First-principles data

- TiPt3SiGe (P-6m2): LDA (remark: doubtful: it includes the strain energy of another functional's geometry) formation energy per atom -0.4 eV atom⁻¹
- Heusler Co2FeGe: LDA (remark: doubtful: the average over energy may be far from the value at the Fermi level itself, and can even change the other way) electronic DOS in a window of about ±0.2 eV centered on the Fermi energy 1.472 states/eV per atom
- Cd2HgMg2S4Se (Imm2): r²SCAN a 3.846 Å, b 5.399 Å, unit-cell parameter c 19.39 Å, density 5.619 g/cm3, mean nearest-neighbour distance 2.660 Å
- Cu4Ge3Sr (No. 123): r²SCAN electronic DOS in a window of about ±0.2 eV centered on the Fermi energy 0.383 states/eV per atom
- hexagonal gadolinium oxide, +1.6% biaxial strain in the (11-20) plane: TASK largest local spin magnetic moment μ_spin 6.747 Bohr magnetons
- In4S5Sc2Te3 (No. 6), +1.5% shear strain between [100] and [010]: vdW-DF2 electronic DOS in a window of about ±0.4 eV centered on the Fermi energy 0.326 states/eV per atom
- InVO4 (Cmcm): r²SCAN bulk modulus B0 88 GPa; vs experiment: bulk modulus 69 GPa (powder, synchrotron X-ray diffraction in a diamond-anvil cell)
- NiCu6Al (P4/mmm): MN12-SX theoretical band gap Eg 0.0 eV
- SrCa2Ga4O9 (R32), on the lattice of SrCa2In4O9: GW (G0W0 from PBE) theoretical band gap Eg 2.3 eV
- Ag2SiTe3 (No. 9): r²SCAN volume per atom 30 A^3/atom
- N4Nb2TiV (No. 156): rSCAN (remark: doubtful: the average over energy may be far from the value at the Fermi level itself, and can even change the other way) electronic DOS in a window of about ±0.2 eV centered on the Fermi energy 0.487 states/eV per atom
- AuH2LiS2 (No. 6), at 3 GPa: HSE06 theoretical Eg^dir 1.721 eV